At the MACE-MPA-0 (machine-learned potential) level, LaAs2O4I (P4/mmm) shows a formation energy of -1.65 eV per atom.
At the HSE12s level, triclinic AlGa3Si4O14 (P1, triclinic) shows a calculated smallest direct gap of 6.558 eV.
At the r²SCAN level, Y2FeC2 (C2/m) (remark: doubtful: it includes the strain energy of another functional's geometry) shows a formation energy of -0.36 eV per atom.
According to r²SCAN, monoclinic CuSnGeO5 (C2/c, monoclinic) (lattice parameters set to CdSnGeO5 values) has a largest spin moment on one atom of 0.665 μB.
At the HSE06 level, monoclinic La4SnAsTe2 (P2/m, monoclinic) (lattice parameters set to La4GeAsTe2 values) shows a density of states within about 0.2 eV of the Fermi level of 0.287 states/eV per atom.
At the r²SCAN+D4 level, triclinic CH3F2NOS (P-1, triclinic) (+2% equibiaxial strain in (100)) shows a volume of 11.4 Å³ per atom.
At the HSE06 level, W3Hf2Ta3C8 (P2/m) (remark: doubtful: it includes the strain energy of another functional's geometry) shows a formation energy of -0.49 eV per atom.
At the PBEsol level, trigonal Ba3SrRh2O9 (P-3m1, trigonal) (P = 6 GPa) shows a volume of 14.4 Å³ per atom.
According to TM, trigonal CoAg (P3m1, trigonal) has a magnetic moment of 0.86 μB per atom.
At the HSE06 level, orthorhombic KTaO3 (Cmmm, orthorhombic) shows a volume of 13.4 Å³ per atom. Experiment gives KTaO3 (Pm-3m) a volume of 12.69 Å³/atom (298 K, diffraction).
According to PBE, orthorhombic Y2Mn5Rh3 (Cmc21, orthorhombic) has a formation energy of -0.16 eV per atom.
At the r²SCAN level, tetragonal Ca3Al2O6 (I4/mmm, tetragonal) shows a volume of 11.5 Å³ per atom. As measured, Ca3Al2O6 (Pm-3m) has a volume of 13.43 Å³/atom (diffraction).